DFT results

Ba4NiO5 [Immm, No. 71]
functional: r2SCAN+U
atomic volume: 18.4 Å³ per atom

MnFe2B4 [Immm, No. 71]
functional: r²SCAN
atomic volume: 7.9 Å³ per atom

YAl(BO3)2 [R-3, No. 148]
functional: r²SCAN
atomic volume: 9.7 Å³ per atom

LaAgO2 [R-3m, No. 166]
functional: r2SCANh
atomic volume: 15.7 Å³ per atom

MoB2O6 [C2, No. 5]
functional: HSE06
atomic volume: 18.4 Å³ per atom

SiC (silicon carbide) [P6cc, No. 184]
functional: r²SCAN
atomic volume: 12.8 Å³ per atom
observed: SiC (R3m): volume 10.35 Å³/atom (diffraction)

Gd3AlTa4O12 [Pm]
functional: HSE06
atomic volume: 12.3 Å³ per atom

KCuAl2Te4 [C2/c, No. 15]
functional: r²SCAN
atomic volume: 34.4 Å³ per atom

NaBaN [P213, No. 198]
functional: r²SCAN
atomic volume: 21.8 Å³ per atom

Fe2CoNi [P2/m, No. 10]
functional: r²SCAN
atomic volume: 11.4 Å³ per atom

HgGaAlSiAs4 [I-4, No. 82]
functional: r²SCAN
atomic volume: 23.4 Å³ per atom

LiZnInAsP [Pmm2, No. 25]
functional: r²SCAN
atomic volume: 20.6 Å³ per atom

CsY7Bi2Te6 [R-3m]
functional: r2SCAN+rVV10
atomic volume: 31.8 Å³ per atom

H-type lanthanum disilicate
functional: r2SCAN0
atomic volume: 13.1 Å³ per atom
observed: volume 13.17 Å³/atom (diffraction)

Si(SeO3)2 [Pa-3]
functional: r2SCAN+rVV10
atomic volume: 11.9 Å³ per atom

Be4B6O13 [I-43m, No. 217]
functional: r²SCAN
atomic volume: 7.4 Å³ per atom

BiNbO4 (bismuth niobate) [C2/c, No. 15]
functional: r²SCAN
atomic volume: 13.2 Å³ per atom
observed: BiNbO4 (P-1): volume 13.55 Å³/atom (diffraction)

chalcopyrite zinc silicon phosphide [I-42d, No. 122]
functional: r²SCAN
atomic volume: 18.9 Å³ per atom

Rh3Ge2 [Pnma, No. 62]
functional: r²SCAN
atomic volume: 15.2 Å³ per atom

AcVO3 [I4/mcm, No. 140]
functional: r²SCAN
atomic volume: 12.5 Å³ per atom

Cu3NbO4 [I-42m, No. 121]
functional: r2SCAN+U
atomic volume: 12.6 Å³ per atom

La6Ir2O [P21/c, No. 14]
functional: r²SCAN
atomic volume: 27.7 Å³ per atom

BiZr3Te2 [P-62m, No. 189]
functional: r²SCAN
atomic volume: 24.9 Å³ per atom

Hf3Zr3Cu2Au [I4mm, No. 107]
functional: r²SCAN
atomic volume: 19.5 Å³ per atom

BC8 carbon
functional: r2SCANh
atomic volume: 5.5 Å³ per atom
observed: C (Fd-3m): volume 5.67 Å³/atom (diffraction)

Sr8Zr2Ta19Fe19Co2Sb21S8 [Imm2, No. 44]
functional: r²SCAN
atomic volume: 19.3 Å³ per atom

Mo2CuIn8 [P4/mmm, No. 123]
functional: r²SCAN
atomic volume: 23.6 Å³ per atom

Sn23O44 [C2/m]
functional: r²SCAN
atomic volume: 12.6 Å³ per atom

CuNOF6 [C2]
functional: r2SCAN+U+rVV10
atomic volume: 13.5 Å³ per atom

Ca2BiTaO6 [P21, No. 4]
functional: r²SCAN
atomic volume: 13.5 Å³ per atom

Ti2VC3 [P63/mmc, No. 194]
functional: r²SCAN
atomic volume: 9.7 Å³ per atom

Ni2Al2O7 [C2/m, No. 12]
functional: r²SCAN
atomic volume: 11.0 Å³ per atom